KCo2O3 (potassium cobalt oxide) (space group Cc, #9) | r²SCAN+U+rVV10 | atomic volume 13.9 Å³/atom
PH3S (space group P-1, #2) | r²SCAN+rVV10 | net magnetization 0.00 μB/atom
Al3Be28C14N3 (space group Imm2, #44), compare: mixture | RPBE | RPBE equilibrium volume 7.44 Å³/atom | RPBE enthalpy of formation ΔHf at 0 K -0.297 eV per atom
Ag2HgSnTe4 (silver mercury tin telluride) (space group I-4, #82) | r²SCAN+rVV10 | rigidity modulus 13 GPa | Young's modulus of elasticity 35 GPa
CsKPb2F6 (space group I-42m) | r2SCAN meta-GGA | atomic volume 21.3 Å³/atom
cubic SnCsCl3 | r2SCAN meta-GGA | ρ_calc 3.45 g cm⁻³ | decomposition energy ΔEd (compound minus competing phases) 27 meV atom⁻¹ | cohesive energy 3.20 eV per atom; vs measured: SnCsCl3 (monoclinic, P21/c): density 3.46 g/cm³ (single crystal, X-ray density)
Pd3F8 (space group C2/m) | r2SCAN meta-GGA | atomic volume 14.2 Å³/atom
alpha-PbO2-type SnO2 (space group Pbcn) | r2SCAN meta-GGA | calculated smallest valence-to-conduction band separation at the same k-point 2.09 eV; vs measured: SnO2 (Pbcn): band gap 3.74 eV (film, optical transmission)
Pd2CuSn (space group Fm-3m), compare: mixture | PBEsol against the same mixture | PBEsol decomposition energy ΔE_decomp (compound minus competing-phase mixture) 14 meV atom⁻¹
La2ZnSb4 (lanthanum zinc antimonide) (space group P-4m2, #115) | r²SCAN+rVV10 | atomic volume 28.4 Å³/atom
La2NCl3 (space group Ibam, #72) | r²SCANh | calculated VBM–CBM gap 4.47 eV
SbF3 (space group R-3, #148) | HSE06+D3 | atomic volume 17.1 Å³/atom; vs measured: SbF3 (Ama2): volume 16.76 Å³/atom (diffraction)
K9Y4Sb7 (potassium yttrium antimonide) (space group R3m, #160) | HSE06 hybrid DFT | calculated smallest valence-to-conduction band separation at the same k-point 1.10 eV
Y-Ni-Al compound Y6NiAl2 (space group Cm, #8) | r2SCAN meta-GGA | net magnetization 0.00 μB/atom
AgV2O5 (space group C2/m) | r2SCAN meta-GGA | ΔEf -2.17 eV per atom
Y3GaO6 (yttrium gallium oxide) (space group Cmc2_1, #36) | HSE06 hybrid DFT | net magnetization 0.00 μB/atom
La2Os2CuBr (space group P-3m1) | DFT (PBE) | ρ_calc 8.20 g cm⁻³ | decomposition energy ΔEd (compound minus competing phases) 40 meV atom⁻¹ | cohesive energy 5.59 eV per atom | N(EF) 0.56 per eV per atom
Cs4TlBr5 (cesium thallium bromide) (space group R-3m, #166) | r²SCAN+rVV10 | ΔEf -1.83 eV per atom
ZrTaB4 (zirconium tantalum boride) (space group P6/mmm, #191) | r2SCAN meta-GGA | ΔEf -0.89 eV per atom
BaFe2O4 (barium iron oxide) (space group P-62c, #190) | r²SCAN+U | largest site-resolved magnetic moment 3.63 μB | magnetization 0.00 T | lowest energy among non-FM spin configurations, referenced to FM -354 meV per magnetic atom; vs measured: BaFe2O4 (gamma, stuffed tridymite, orthorhombic Cmc2_1, Cmc21): ordered moment 3.74 μB (for Fe, 300 K, neutron powder diffraction)
Ti4WSi3 (titanium tungsten silicide) (space group I4/mcm, #140) | r2SCAN meta-GGA | atomic volume 15.1 Å³/atom
Li2TiN2 (lithium titanium nitride) (space group P-3m1, #164) | HSE06 hybrid DFT | ΔEf -1.15 eV per atom
Bi2O3 (bismuth oxide) (space group P-3m1, #164) | DFT (PBEsol) | net magnetization 0.00 μB/atom
NaMgVO4 (sodium magnesium vanadium oxide) (space group Cmcm, #63) | HSE06 hybrid DFT | calculated smallest valence-to-conduction band separation at the same k-point 5.33 eV